Calculated properties

CaCdO2 in Pnma, no. 62
functional: r²SCAN
volume: 13.7 Å^3/atom

AgSbBr4 in C2/c, no. 15
functional: r2SCAN+rVV10
volume: 30.3 Å^3/atom

V6O11 in P-1
functional: r2SCAN+U
volume: 10.1 Å^3/atom
expt.: volume 10.00 Å³/atom (diffraction)

PbGe3Se4 in R3m, no. 160
functional: r2SCAN+rVV10
volume: 25.6 Å^3/atom